Simulation summary

formula	space group	system	theory	remark	result	measured
Ba2LaNbO6	C2/m, monoclinic	+1.5% uniaxial strain along [010]	B1WC	-	calculated minimum direct energy gap 4.588 eV	-
Na4BaAs2	R-3m, rhombohedral	-	r2SCAN meta-GGA	-	calculated minimum direct energy gap 1.161 eV	-
Zn4Cd6SeSTe8	P1	+1% biaxial strain in the (001) plane	mBJ	-	calculated minimum direct energy gap 1.861 eV	-
Pb4ZnS2Se3	R-3m, rhombohedral	-	HSE12s+SOC	-	calculated minimum direct energy gap 0.206 eV	-
BaAl2TiO6	P2_1/c, monoclinic	at 2.5 GPa	rev-vdW-DF2	-	calculated minimum direct energy gap 3.030 eV	-
K2CdGeTe4	I-42m, tetragonal	-	HSE06 hybrid DFT	-	calculated minimum direct energy gap 1.499 eV; mh* (harmonic average over directions) 0.647 m₀	-
LiLuO2	I41/amd	-0.75% biaxial strain in the (110) plane	HSE06 hybrid DFT	-	calculated minimum direct energy gap 5.813 eV	-
Cs2PdS2	Cmc2_1, orthorhombic	-	HSE06 hybrid DFT	-	calculated minimum direct energy gap 2.541 eV	-
cubic Mg2Ge	-	+2% uniaxial strain along [001], other dimensions held	HSE06 hybrid DFT	-	calculated minimum direct energy gap 1.607 eV; median of the optical transition energies 3.365 eV; elastic strain energy 3.102 meV per atom; tension-positive uniaxial stress 2.329 GPa	unstrained Mg2Ge (antifluorite, Fm-3m): smallest direct gap = 1.64 eV (E0 transition at k = 0, tentative assignment, electroreflectance)
Ag5FCl4	I4/mmm	+2.4% biaxial strain in the (001) plane	DFT (PBEsol)	-	calculated minimum direct energy gap 1.189 eV	-
Sb2O3	P6_3mc, hexagonal	at 12 GPa	SOGGA11-X	-	calculated minimum direct energy gap 2.980 eV	Sb2O3 (orthorhombic, Pccn) at ambient pressure: optical gap = 3.3 eV
Cd3Be2SSe4	R3m, rhombohedral	-	r2SCAN meta-GGA	-	calculated minimum direct energy gap 1.402 eV	-
Ga5Sb3As2	C2	-	HSEsol	-	calculated minimum direct energy gap 0.791 eV; median of the optical transition energies 3.813 eV	-
HfO2	Pca2_1, orthorhombic	-	DFT-LDA	-	calculated minimum direct energy gap 4.599 eV	HfO2 (phase not stated): smallest direct gap = 5.9 eV
SiO2	Fd-3m, cubic	-	HSE06@PBE	-	calculated minimum direct energy gap 7.181 eV	SiO2 (P42/mnm): optical gap = 8.75 eV (single crystal, 290 K, optical absorption threshold)
Pb7STe6	C2/m, monoclinic	-	N12-SX	-	calculated minimum direct energy gap 1.125 eV	-
C12H16Cl4N2O6Pt	P-1	at 8 GPa	HSE06+D3(BJ)	doubtful: the cell isn't fully relaxed	calculated minimum direct energy gap 2.481 eV; mh* (harmonic average over directions) 1.918 m₀	-
C16H6Cl2N4	P2_1/c, monoclinic	at 1 GPa	r2SCAN+D3(BJ)	doubtful: the cell may not be fully relaxed	calculated minimum direct energy gap 1.708 eV	-
ScAgMo2O8	P-3m1, trigonal	-	DD-r2SCANH	-	calculated minimum direct energy gap 6.113 eV	-
CuC2N3	Pnma, orthorhombic	+2% biaxial strain in the (001) plane, other dimensions held	r2SCAN meta-GGA	-	calculated minimum direct energy gap 3.031 eV	-
Zn2PN3	Cmce, orthorhombic	-	HSE06 hybrid DFT	-	calculated minimum direct energy gap 3.042 eV; median of the optical transition energies 8.909 eV	-
AgCuBi2O2Se2	P-4m2	-	HSE06 hybrid DFT	-	calculated minimum direct energy gap 1.335 eV; mh* (harmonic average over directions) 0.464 m₀	-
C16H12O2	P2_1/c, monoclinic	-	mBEEF	-	calculated minimum direct energy gap 2.283 eV	-
Na2ZnSiSe4	I-42m, tetragonal	-	DFT (PBEsol)	-	calculated minimum direct energy gap 1.406 eV	-
SrPbTe2	P4/mmm, tetragonal	on the lattice of CaPbTe2	QSGW	-	calculated minimum direct energy gap 1.661 eV	-
Cs4F3Br	Pmmm, orthorhombic	-	PBEsol0	-	calculated minimum direct energy gap 6.418 eV	-
RbBrI6	C2/m, monoclinic	on the lattice of CsBrI6	DD-RSH-CAM	-	calculated minimum direct energy gap 2.337 eV	-
PbGe3S2Te2	R-3m, rhombohedral	-	HSE06 hybrid DFT	-	calculated minimum direct energy gap 0.744 eV	-
N	R-3c, rhombohedral	at 2 GPa	DFT-LDA	-	calculated minimum direct energy gap 6.485 eV	N2 (Pa-3): optical gap = 8.5 eV (film, 6 K, VUV absorption)
rock-salt InN	Fm-3m	-	HSEsol	-	calculated minimum direct energy gap 2.165 eV; Voigt–Reuss–Hill shear modulus 118.8 GPa; polycrystalline Young's modulus (Hill) 299.0 GPa; single-crystal elastic constant C11 326.2 GPa; single-crystal elastic constant C12 145.8 GPa; single-crystal elastic constant C44 142.9 GPa	InN (P63mc): band gap = 0.7 eV (photoluminescence)
Sr2MgSO6	Fm-3m, cubic	-	HSE06@PBE	-	calculated minimum direct energy gap 4.215 eV	-
HfZrMo4O16	C2/m, monoclinic	+1% uniaxial strain along [100]	HSE06 hybrid DFT	-	calculated minimum direct energy gap 4.276 eV	-